Simulation summary

Within PBE+U, K4Zr3V2O12 (space group P-3m1) is found to have a formation energy of -2.90 eV/atom.
Within PET-OMat-S (machine-learned potential), collapsed tetragonal CaFe2As2 (space group I4/mmm) ((110) plane strained biaxially by -0.8%) is found to have a cell volume per atom of 16.4 Å³/atom.
TiCoSi (space group P-62m) (-1% uniaxial strain along [1-100]) was studied in GGA-PBEsol, where its mean ε_trans equals 0.291 %.
A sheet of WMoSe2Te2 was studied in GGA-PBEsol (remark: doubtful), where its work function equals 4.36 eV.
ZnGa6SiN8 (space group Pm) was studied in GGA-PBEsol, where its density ρ equals 5.829 g/cc, its mean NN distance equals 1.884 angstrom, its lattice constant a equals 5.505 angstrom, its unit-cell parameter b equals 3.140 angstrom, its c equals 10.28 angstrom and its cell angle beta (conventional cell) equals 90.25 deg.
rock-salt LiCl (space group Fm-3m) ((001) plane strained biaxially by +2%) was studied in GGA-PBEsol, where its density ρ equals 2.110 g/cc, its mean NN distance equals 2.500 angstrom, its d_min(Cl–first shell) equals 2.500 angstrom, its largest Cl–ligand distance in the first coordination shell equals 2.583 angstrom and its relative change in the (001) interplanar spacing equals -1.262 %. Measurements on unstrained LiCl (Fm-3m) find a density of 2.1 g/cm³ (298 K).
Within rSCAN, ScZnGe (space group P-62m) is found to have a N(E) within ~0.2 eV of EF of 0.758 states/eV per atom.
Within GW (G0W0@PBE), cubic BaZrO3 is found to have a calculated Eg (direct) of 4.881 eV. As measured, it has a smallest direct gap of 4.86 eV (cubic perovskite, UV-visible transmittance).
Within GGA-PBEsol, a two-dimensional (2D) nanosheet of BaSb2Te4 is found to have an average in-plane Young's modulus Y2D of 60.46 N/m.
GaBP2 (space group P-4m2) was studied in GGA-PBEsol, where its calculated Eg (direct) equals 0.625 eV.
GeSi3C3Sn (space group P3m1) ((10-10) plane strained biaxially by +0.75%) was studied in CHGNet 0.3.0 (machine-learned potential), where its cell volume per atom equals 14.1 Å³/atom.
Within GGA-PBEsol, ordered Ba0.5Sr0.5TiO3 (space group P4/mmm) ((100) plane strained biaxially by +1.2%) is found to have an E_strained − E_unstrained of 3.611 meV per atom and a mean in-plane stress (negative in compression) of 4.135 GPa.
Within GGA-PBE, CoNiSi4 (space group P4/mmm) is found to have a lattice constant a of 3.801 angstrom, a c of 5.390 angstrom, a density ρ of 4.904 g/cc and a mean NN distance of 2.321 angstrom.
Within GGA-PBEsol, Ca2LaCP (space group P4mm) is found to have a N(E) within ~0.2 eV of EF of 0.111 states/eV per atom.
CuCoAl2 (space group P4/mmm) was studied in GGA-PBE, where its density ρ equals 5.860 g/cc, its mean NN distance equals 2.505 angstrom, its lattice constant a equals 2.893 angstrom, its c equals 5.974 angstrom and its average distance from the Cu site to its 8 nearest neighbors equals 2.592 angstrom.
Within GGA-PBE, Ba2ZrSnO6 (space group P4/mmm) is found to have a hole effective mass mh* harmonically averaged over directions of 1.257 m_e.